CHGNet 0.3.0 (machine-learned potential) predicts that YVO3 in Imma (+1% uniaxial strain along [010]) has a V/N of 12 Å³/atom. Experimentally, unstrained YVO3 (Pnma) has a volume of 11.14 Å³/atom (diffraction).
PBE gives ordered Ga₀.₂₅In₀.₇₅N in P-43m, cubic a V/N of 15 Å³/atom.
MACE-MPA-0 (machine-learned potential) gives Ru₆MoSi₆ in P6/mmm, hexagonal a V/N of 14 Å³/atom.
PBE+U gives Rb₂NaFeF₅ in P4/mbm, tetragonal a V/N of 20 Å³/atom.
PBEsol predicts that KHgSb in P6₃/mmc, hexagonal has a V/N of 34 Å³/atom.
PBEsol gives Ta₂WSi₃ in Cmcm, orthorhombic a V/N of 16 Å³/atom.
PET-OMat-S (machine-learned potential) gives Al₂B₃Sb₅ in R3m, rhombohedral a V/N of 23 Å³/atom.
rigid-ion Morse (force field) gives cubic perovskite barium titanium oxide (-0.75% biaxial strain in the (001) plane) a V/N of 13 Å³/atom. In experiments on unstrained BaTiO3 (Pm-3m), the volume is 13.61 Å³/atom (diffraction).